Formula & Symmetry & Case & Method & Remark & Result & experimental value \\
\hline
LaNiCuGa & R3m & - & GGA-PBEsol & - & D(E) averaged from about 0.2 eV below to about 0.2 eV above E$_{F}$ 0.695 states/eV per atom; Fermi velocity averaged over the Fermi surface 4.026 10⁵ m/s; VRH shear modulus G 33.91 GPa; Hill-averaged Young's modulus 90.18 GPa; c$_{11}$ 162.8 GPa; c$_{12}$ 71.17 GPa & - \\
NiAgAl$_{2}$ & R3m & - & GGA-PBEsol & - & D(E) averaged from about 0.2 eV below to about 0.2 eV above E$_{F}$ 0.450 states/eV per atom; Fermi velocity averaged over the Fermi surface 5.292 10⁵ m/s; VRH shear modulus G 43.82 GPa; Hill-averaged Young's modulus 116.9 GPa; c$_{11}$ 166.5 GPa; c$_{12}$ 97.49 GPa & - \\
Cs$_{2}$Ga$_{2}$As$_{2}$O & C2/m & applied [100]–[010] shear of +4.5% & HSE06 & - & ⟨d$_{NN}$⟩ 2.434 Å; minimum distance from Ga to its nearest neighbors 1.872 Å; longest center-to-vertex distance in the Ga coordination polyhedron 1.872 Å & - \\
Ca$_{2}$AlSi$_{3}$ & Imm2 & - & PBEsol+SOC & - & D(E) averaged from about 0.2 eV below to about 0.2 eV above E$_{F}$ 0.313 states/eV per atom & - \\
TaPd6Sn & P4/mmm & - & HSE06 & - & c$_{33}$ 259.4 GPa; c$_{44}$ 83.02 GPa; Hill-averaged Poisson ratio 0.318; aggregate compressional wave velocity V$_{P}$ 4.817 km/s; v$_{t}$ (polycrystal) 2.488 km/s; θ$_{D}$ from the mean sound velocity 332.1 K & - \\
Li2InGaO4 & I-4 & - & B3PW91 & - & theoretical smallest valence-to-conduction band gap at the same k-point 4.212 eV & - \\
Rb$_{2}$CdFCl$_{3}$ & Immm & - & GGA-PBEsol & - & directionally averaged hole effective mass (harmonic mean) 1.046 m0; VRH shear modulus G 10.24 GPa; Hill-averaged Young's modulus 27.19 GPa; Hill-averaged Poisson ratio 0.328; aggregate compressional wave velocity V$_{P}$ 3.336 km/s; v$_{t}$ (polycrystal) 1.689 km/s & - \\
Y$_{2}$NiMg & P4/mmm & - & MACE-MPA-0 (machine-learned potential) & - & bulk modulus B$_{0}$ 51 GPa & - \\
Pd & - & -0.75% biaxial strain parallel to (111) & r²SCAN & - & basal-plane ρ$_{e}$-ph at room temperature 8.998 micro-ohm cm; phonon-induced electrical resistivity in the c direction at room temperature 9.458 micro-ohm cm; electron-phonon mass enhancement parameter λ 0.381; mean free path of electrons at room temperature 7.914 nm & unstrained Pd (Fm-3m): resistivity = 10.8 μΩ cm (293 K); unstrained Pd (fcc, Fm-3m): resistivity = 10.8 μΩ cm (273 K) \\
CO$_{2}$ phase I & - & at 2 GPa & LDA & without LO-TO splitting & maximum zone-center phonon frequency (no LO-TO splitting) 2395 1/cm & CO2 (alpha-CO2 (cubic), Pa-3): highest zone-centre phonon = 2344 cm⁻¹ (film, 65 K, infrared transmission spectroscopy) \\
CaHfF$_{6}$ & Fm-3m & - & GGA-PBEsol & without LO-TO splitting & maximum zone-center phonon frequency (no LO-TO splitting) 633 1/cm & - \\
inverse spinel Zn$_{2}$SnO$_{4}$ & Imma & - & PET-OMat-S (machine-learned potential) & - & cell volume per atom 12.1 Å³/atom & - \\
Ba$_{4}$MgAl & P4/mmm & - & HISS & - & D(E) averaged from about 0.2 eV below to about 0.2 eV above E$_{F}$ 0.677 states/eV per atom; VRH shear modulus G 10.57 GPa; Hill-averaged Young's modulus 25.11 GPa; c$_{11}$ 30.09 GPa; c$_{12}$ 6.55 GPa; c$_{13}$ 7.59 GPa & - \\
LiLuTe2 & P3m1 & - & HSE06 & - & ΔH$_{f}$ -1.44 eV per atom & - \\
Zn$_{3}$TaVO$_{8}$ & Cmc2$_{1}$ & - & r²SCAN & - & directionally averaged hole effective mass (harmonic mean) 1.833 m0; maximum zone-centre phonon frequency ω$_{max}$ of the modelled cell 883.1 1/cm; energy of mixing ΔE$_{mix}$ (reference states: Zn$_{3}$V$_{2}$O$_{8}$ and Zn$_{3}$Ta$_{2}$O$_{8}$, both in space group Cmce) -0.869 meV per atom & - \\
Ra2LaAsO6 & Fm-3m & - & GGA-PBEsol & - & theoretical smallest valence-to-conduction band gap at the same k-point 3.667 eV & - \\
LaInSe$_{2}$ & Pmn2$_{1}$ & - & PET-OMat-S (machine-learned potential) & - & lowest zone-center optical phonon frequency (negative if imaginary) 40.58 1/cm & - \\
WSTe & R3m & at 3 GPa & r2SCAN+rVV10 & - & theoretical VBM–CBM gap 0.61 eV & - \\
BaAl$_{2}$H$_{2}$ & P-3m1 & at the lattice parameters of BaGa$_{2}$H$_{2}$ & HSE06 & - & theoretical VBM–CBM gap 0.00 eV & - \\
TaNbMo$_{4}$ & P-3m1 & - & GGA-PBEsol & - & ΔH$_{f}$ -0.10 eV per atom & - \\
HfTiSi$_{2}$S$_{8}$ & I-4m2 & uniaxial strain ε = -1.5% along [100] & rev-vdW-DF2 & - & E$_{strain}$ 2.099 meV per atom; uniaxial normal stress (compression negative) -2.188 GPa & - \\
ZrSi$_{2}$CGe$_{2}$ & Imm2 & +1.5% biaxial strain parallel to (100) & GGA-PBEsol & doubtful & E$_{strain}$ 6.215 meV per atom & - \\
Cd$_{2}$STe & Cm & - & r²SCAN & - & D(E) averaged from about 0.2 eV below to about 0.2 eV above E$_{F}$ 0.128 states/eV per atom & - \\
fluorite-type PtAl$_{2}$ & - & - & HSE06 & without LO-TO splitting & maximum zone-center phonon frequency (no LO-TO splitting) 296 1/cm & - \\
IrCoCu2Al4 & Cmm2 & - & r²SCAN & - & ΔH$_{f}$ -0.54 eV per atom & - \\
Si$_{4}$GeSn$_{3}$ & P2 & - & PET-MAD-S 1.6 (machine-learned potential) & - & VRH shear modulus G 34.91 GPa; Hill-averaged Young's modulus 88.27 GPa; Hill-averaged Poisson ratio 0.264; empirical Vickers hardness estimate 5.272 GPa; aggregate compressional wave velocity V$_{P}$ 4.979 km/s; v$_{t}$ (polycrystal) 2.819 km/s & - \\
CuZnCl$_{3}$ & Cmc2$_{1}$ & - & rVV10 & - & directionally averaged hole effective mass (harmonic mean) 4.045 m0 & - \\
RuCoPbO$_{6}$ & P312 & at 8 GPa & v2-sregTM & - & D(E) averaged from about 0.2 eV below to about 0.2 eV above E$_{F}$ 0.443 states/eV per atom; degree of spin polarisation around E$_{F}$ 27.34 %; largest local spin magnetic moment μ$_{spin}$ 1.628 μ_B & - \\
Y$_{2}$C$_{3}$N$_{6}$ & C2/m & +1.2% biaxial strain parallel to (001) & PET-OMat-S (machine-learned potential) & - & cell volume per atom 13.2 Å³/atom & - \\
Ag5Al & P4/mmm & at 3 GPa & r²SCAN & - & cell volume per atom 16.5 Å³/atom & - \\
SnSi5C6 & C222 & - & GGA-PBEsol & - & static ε$_{r}$ 11.2 & - \\
SnPb$_{3}$S$_{8}$ & R-3 & - & OFR2 & - & cell volume per atom 26.5 Å³/atom & - \\